- ScInAl2N4 (P-4m2, No. 115), under biaxial strain of +2.4% in the (100) plane: PET-MAD-S 1.6 (machine-learned potential) directionally averaged lattice thermal conductivity κ_L at room temperature 62.57 W m-1 K-1, phonon thermal conductivity perpendicular to the c-axis at room temperature 78.92 W m-1 K-1, lattice thermal conductivity κ_L along c at room temperature 29.88 W m-1 K-1, average lattice thermal conductivity of the isotopically pure crystal at room temperature 62.80 W m-1 K-1
- GaAlN2 (P4/nmm, No. 129), shear strain of +1.5% between the [110] and [001] directions: PET-MAD-S 1.6 (machine-learned potential) directionally averaged lattice thermal conductivity κ_L at room temperature 13.93 W m-1 K-1, phonon thermal conductivity perpendicular to the c-axis at room temperature 15.18 W m-1 K-1, lattice thermal conductivity κ_L along c at room temperature 11.43 W m-1 K-1, average lattice thermal conductivity of the isotopically pure crystal at room temperature 14.00 W m-1 K-1
- Al8NP7 (P-4m2, No. 115), 3 GPa: PET-MAD-S 1.6 (machine-learned potential) directionally averaged lattice thermal conductivity κ_L at room temperature 64.27 W m-1 K-1, phonon thermal conductivity perpendicular to the c-axis at room temperature 64.49 W m-1 K-1, lattice thermal conductivity κ_L along c at room temperature 63.82 W m-1 K-1, average lattice thermal conductivity of the isotopically pure crystal at room temperature 64.27 W m-1 K-1
- BeCd2Te3 (P3m1, No. 156): PET-MAD-S 1.6 (machine-learned potential) directionally averaged lattice thermal conductivity κ_L at room temperature 3.896 W m-1 K-1, phonon thermal conductivity perpendicular to the c-axis at room temperature 4.085 W m-1 K-1, lattice thermal conductivity κ_L along c at room temperature 3.518 W m-1 K-1, average lattice thermal conductivity of the isotopically pure crystal at room temperature 3.967 W m-1 K-1
- InTaO4 (Cmmm, No. 65), ε_[100] = +2%, uniaxial: PET-OMat-S (machine-learned potential) directionally averaged lattice thermal conductivity κ_L at room temperature 10.88 W m-1 K-1, average lattice thermal conductivity of the isotopically pure crystal at room temperature 10.89 W m-1 K-1
- InGa2AlAs4 (Amm2, No. 38): PET-OMat-S (machine-learned potential) directionally averaged lattice thermal conductivity κ_L at room temperature 16.50 W m-1 K-1, average lattice thermal conductivity of the isotopically pure crystal at room temperature 16.63 W m-1 K-1
- hexagonal LiO, under biaxial strain of +1.6% in the (0001) plane: r2SCAN directionally averaged lattice thermal conductivity κ_L at room temperature 5.633 W m-1 K-1, phonon thermal conductivity perpendicular to the c-axis at room temperature 6.202 W m-1 K-1, average lattice thermal conductivity of the isotopically pure crystal at room temperature 5.689 W m-1 K-1
- InAl2NP2 (P3m1, No. 156), 16 GPa: PET-OMat-S (machine-learned potential) directionally averaged lattice thermal conductivity κ_L at room temperature 18.98 W m-1 K-1, phonon thermal conductivity perpendicular to the c-axis at room temperature 23.16 W m-1 K-1, lattice thermal conductivity κ_L along c at room temperature 10.61 W m-1 K-1, average lattice thermal conductivity of the isotopically pure crystal at room temperature 19.00 W m-1 K-1
- SnSiO4 (Pmn2_1, No. 31): PET-OMat-S (machine-learned potential) directionally averaged lattice thermal conductivity κ_L at room temperature 11.35 W m-1 K-1, average lattice thermal conductivity of the isotopically pure crystal at room temperature 11.56 W m-1 K-1
- ZnCdTe2 (P-4m2, No. 115), superlattice period 3 + 3: r2SCAN directionally averaged lattice thermal conductivity κ_L at room temperature 4.615 W m-1 K-1, phonon thermal conductivity perpendicular to the c-axis at room temperature 5.090 W m-1 K-1, lattice thermal conductivity κ_L along c at room temperature 3.663 W m-1 K-1, average lattice thermal conductivity of the isotopically pure crystal at room temperature 4.713 W m-1 K-1 [measured: Cd0.5Zn0.5Te (alloy, F-43m): thermal conductivity 2.473 W/(m K) (295 K, photopyroelectric diffusivity and effusivity)]
- zinc-blende CdS (F-43m, No. 216): r2SCAN directionally averaged lattice thermal conductivity κ_L at room temperature 16.17 W m-1 K-1, average lattice thermal conductivity of the isotopically pure crystal at room temperature 17.10 W m-1 K-1 [measured: CdS (P63mc): thermal conductivity 20 W/(m K) (283 K, handbook value)]
- CdSnAs2 (P-4m2, No. 115): PET-OMat-S (machine-learned potential) directionally averaged lattice thermal conductivity κ_L at room temperature 7.500 W m-1 K-1, phonon thermal conductivity perpendicular to the c-axis at room temperature 7.866 W m-1 K-1, lattice thermal conductivity κ_L along c at room temperature 6.767 W m-1 K-1, average lattice thermal conductivity of the isotopically pure crystal at room temperature 7.667 W m-1 K-1 [measured: CdSnAs2 (I-42d): thermal conductivity 4 W/(m K) (298 K); CdSnAs2 (chalcopyrite, I-42d): thermal conductivity 4 W/(m K) (300 K)]
- Ga2SeS (Pmn2_1, No. 31): PET-MAD-S 1.6 (machine-learned potential) directionally averaged lattice thermal conductivity κ_L at room temperature 4.887 W m-1 K-1, average lattice thermal conductivity of the isotopically pure crystal at room temperature 4.949 W m-1 K-1
- CaO2 (Immm, No. 71): PET-OMat-S (machine-learned potential) directionally averaged lattice thermal conductivity κ_L at room temperature 9.854 W m-1 K-1, average lattice thermal conductivity of the isotopically pure crystal at room temperature 9.942 W m-1 K-1
- BaCaF2Br2 (P4mm, No. 99): r2SCAN (remark: doubtful: two programs disagree under PBEsol) directionally averaged lattice thermal conductivity κ_L at room temperature 1.108 W m-1 K-1, phonon thermal conductivity perpendicular to the c-axis at room temperature 1.361 W m-1 K-1, lattice thermal conductivity κ_L along c at room temperature 0.603 W m-1 K-1, average lattice thermal conductivity of the isotopically pure crystal at room temperature 1.110 W m-1 K-1
- 8H-SiC, under biaxial strain of -0.5% in the (0001) plane: PET-OMat-S (machine-learned potential) directionally averaged lattice thermal conductivity κ_L at room temperature 330.9 W m-1 K-1, phonon thermal conductivity perpendicular to the c-axis at room temperature 372.9 W m-1 K-1, lattice thermal conductivity κ_L along c at room temperature 246.7 W m-1 K-1, average lattice thermal conductivity of the isotopically pure crystal at room temperature 373.3 W m-1 K-1 [measured: unstrained SiC (6H, P63mc): thermal conductivity 4.9 W/(cm K) (300 K), thermal conductivity 490 W/(m K) (single crystal, in the basal plane, 300 K, high purity), thermal conductivity 273 W/(m K) (single crystal, along c, 300 K, semi-insulating)]